Simulation summary

| Compound | Space group | Case | Functional | Remark | Result | experimental value |
|---|---|---|---|---|---|---|
| InBi | P4/nmm | (1 0 0) face, d$_{slab}$ = 12.2 Å | DFT (PBE) | doubtful: it includes the strain energy of another functional's geometry | surface formation energy 0.37 J/m^2 | - |
| Al$_3$In$_2$GaP$_3$As$_3$ | Cm | - | DFT (PBEsol) | doubtful | mean high-frequency relative permittivity 10.42; direction-averaged n(0) 3.228 | - |
| OsSe$_2$ | Pnnm | (0 1 0) face, d$_{slab}$ = 8.9 Å | DFT (PBEsol) | - | average nearest-neighbor distance ⟨d$_{NN}$⟩ 2.398 Å; film thickness measured between the outermost atomic centers 7.591 Å; smallest interatomic separation 2.323 Å | - |
| CsCl-type LiHg | - | (1 1 0) face, d$_{slab}$ = 6.9 Å | r2SCAN meta-GGA | doubtful | electron work function 3.70 eV | - |
| Hf$_2$N$_2$IBr | - | substitutional Se impurity at the Br site in a sheet, 1/4 substitution | revPBE | doubtful: the moment doesn't fit the electron count, so bands are partly filled on this k-mesh | total spin magnetic moment of the cell 0.556 μB; maximum atom-resolved spin moment 0.109 μB | - |
| AuAg$_3$ | R$\bar{3}$m | (11$\bar{2}$0) face, d$_{slab}$ = 4.4 Å | DFT (PBE) | - | surface formation energy 0.90 J/m^2 | - |
| Fe$_2$CoPt | Cmcm | (0 0 1) face, d$_{slab}$ = 6.1 Å | DFT (PBEsol) | - | magnetization M 2.07 μB/atom | - |
| MoIr | P$\bar{6}$m2 | - | DFT (PBEsol) | - | volume 14.5 Å³ per atom | MoIr (Pmma): volume 14.64 Å³/atom (diffraction) |